With revTPSS, we obtain for CuNi4Ti (F-43m, #216) (remark: doubtful) a DOS near E_F (about ±0.2 eV) of 0.609 states/eV per atom.

Calculations on AgAuF6 (R-3, #148) with WC (remark: doubtful: it relaxed to a cell whose proportions differ from the given one's by over 8%) yield an orientationally averaged effective hole mass (harmonic average) of 1.095 m0.

With DFT-LDA, we obtain for Al3NP2 (P6_3mc, #186) (remark: doubtful: it includes the strain energy of another functional's geometry) a heat of formation of -0.71 eV per atom.

Calculations on CaGa2GePd (I4mm, #107) with HSE06 hybrid DFT yield a DOS near E_F (about ±0.2 eV) of 0.190 states/eV per atom, a modulus of rigidity (Hill average) of 38.14 GPa, a Hill-averaged Young's modulus of 98.82 GPa, a single-crystal elastic constant C11 of 119.2 GPa, a single-crystal elastic constant C12 of 54.24 GPa and a single-crystal elastic constant C13 of 56.25 GPa.

When unstrained AuSn (P63/mmc) is measured, the volume is 22.35 Å³/atom (diffraction). Calculations on delta-AuSn (P6_3/mmc, #194) (-1% uniaxial strain along [0001]) with PET-MAD-S 1.6 (machine-learned potential) yield a cell volume per atom of 22.9 Å3/atom.

Calculations on ordered Ge0.8Sn0.2S0.2Se0.8 (R3m, #160) (+1.5% uniaxial strain along [1-100]) with r2SCAN meta-GGA yield an E_strain of 0.868 meV per atom and an axial stress under uniaxial loading (tensile positive) of 0.764 GPa.

Experimentally, KPO3 (Pnma) has a volume of 17.11 Å³/atom (diffraction). With DFT (PBEsol), we obtain for potassium metaphosphate (R3m, #160) a cell volume per atom of 17.1 Å3/atom.

Calculations on EuLaPo2 (P4/mmm, #123) with HSE06 hybrid DFT yield a DOS near E_F (about ±0.4 eV) of 0.349 states/eV per atom, a spin polarization P close to the Fermi level of 3.66 % and a largest on-site spin moment of 6.994 Bohr magnetons.

With PET-MAD-S 1.6+D3(BJ) (machine-learned potential), we obtain for BrHILa (R3m, #160) a cell volume per atom of 27.7 Å3/atom.

With Stillinger-Weber (force field), we obtain for ordered Cd0.25Hg0.25Zn0.5S (P-42m, #111) a modulus of rigidity (Hill average) of 27.60 GPa, a Hill-averaged Young's modulus of 73.83 GPa, a single-crystal elastic constant C11 of 110.4 GPa, a single-crystal elastic constant C12 of 67.54 GPa, a single-crystal elastic constant C13 of 56.46 GPa and a single-crystal elastic constant C33 of 101.9 GPa.

With HSE06 hybrid DFT, we obtain for Hf3InZn2 (P4/mmm, #123) (-0.5% uniaxial strain along [001]) (remark: without LO-TO splitting) a highest phonon wavenumber at q = 0 (without LO–TO splitting) of 181 cm⁻¹.

With DFT (PBEsol), we obtain for InRh3 (Pm-3m, #221) (on the lattice of Pt3In) (remark: without LO-TO splitting) a highest phonon wavenumber at q = 0 (without LO–TO splitting) of 186 cm⁻¹.

Measurements on unstrained Si3N4 (beta, P63/m) find a highest zone-centre phonon of 1045 cm⁻¹ (ceramic, 300 K, micro-Raman). Calculations on beta-silicon nitride (+1.12% shear strain between [0001] and [11-20]) with HSE06 hybrid DFT (remark: without LO-TO splitting) yield a highest phonon wavenumber at q = 0 (without LO–TO splitting) of 1078 cm⁻¹.

With DFT (PBEsol), we obtain for ordered Hf0.5Ti0.5Mo (P4/mmm, #123) a lowest zone-centre optic mode frequency (negative when imaginary) of 102.9 cm⁻¹.

With DFT (PBEsol), we obtain for Ca5TeSe4 (Immm) (at 0.5 GPa) a computed minimum direct band gap of 1.759 eV.

With MS1, we obtain for BCu2Pt4Sc2 (I4/mmm, #139) (remark: doubtful: it includes the strain energy of another functional's geometry) a heat of formation of -0.76 eV per atom.

Calculations on RbCdCl3 (P63/mmc) (-0.75% biaxial strain in the (10-10) plane) with PET-OMat-S (machine-learned potential) (remark: without LO-TO splitting) yield a highest phonon wavenumber at q = 0 (without LO–TO splitting) of 243 cm⁻¹.

With r2SCAN meta-GGA, we obtain for ordered FrMnBr0.5Cl2.5 (Amm2, #38) (remark: not the ground state) a cell volume per atom of 30.8 Å3/atom.

With PET-OMat-S (machine-learned potential), we obtain for Ga5InN5Sb (P3m1, #156) a cell volume per atom of 16.1 Å3/atom.

Calculations on AsCdLaO (P4/nmm, #129) with HSE06 hybrid DFT yield a cell volume per atom of 20.8 Å3/atom.

Calculations on AgBaNaSe4V (I-4, #82) with HSE06 hybrid DFT (remark: doubtful) yield a computed electronic band gap of 0.90 eV.

Calculations on AuCa2In (P4/mmm, #123) with PET-MAD-S 1.6 (machine-learned potential) yield a bulk modulus B_0 of 44 GPa.

Calculations on AsGa6N2P2Sb (P1, #1) (on the lattice of Al6N2P2SbAs) with PET-MAD-S 1.6 (machine-learned potential) (remark: without LO-TO splitting) yield a highest phonon wavenumber at q = 0 (without LO–TO splitting) of 596 cm⁻¹.

With r2SCAN meta-GGA, we obtain for ordered Cu2Sn0.5Ge0.5S3 (Cm, #8) (+1% biaxial strain in the (100) plane) an E_strain of 1.811 meV per atom and an average in-plane stress (tensile positive) of 1.498 GPa.

With PBE0-1/3, we obtain for Ba2O6RhV (Fm-3m, #225) a computed electronic band gap of 3.42 eV.

Calculations on ordered Ga0.75Al0.25P0.5Sb0.5 (P3m1, #156) with PET-OMat-S (machine-learned potential) yield a bulk modulus B_0 of 56 GPa.

With DFT (PBEsol), we obtain for N2NbV (Pmm2, #25) (remark: without LO-TO splitting) a highest phonon wavenumber at q = 0 (without LO–TO splitting) of 632 cm⁻¹.

With PET-OMAD-S+D3(BJ) (machine-learned potential), we obtain for MgO3Zn2 (P3m1, #156) (+2% biaxial strain in the (0001) plane) a cell volume per atom of 11.9 Å3/atom.

With rVV10, we obtain for AuPS2 (Cm, #8) (remark: without LO-TO splitting) a highest phonon wavenumber at q = 0 (without LO–TO splitting) of 624 cm⁻¹.

With HSE06 hybrid DFT, we obtain for AgAlSe3Zn (Cm, #8) a cell volume per atom of 24.3 Å3/atom.

Calculations on Sc5Te (P4/mmm) with HSE06 hybrid DFT yield a DOS near E_F (about ±0.2 eV) of 0.842 states/eV per atom.

Calculations on RuSi2Zr (R-3m, #166) with r2SCAN meta-GGA yield a resistivity–mean free path product in the basal plane of 13.95 10⁻¹⁶ Ω m² and a product of resistivity and electron mean free path along the c direction of 19.28 10⁻¹⁶ Ω m².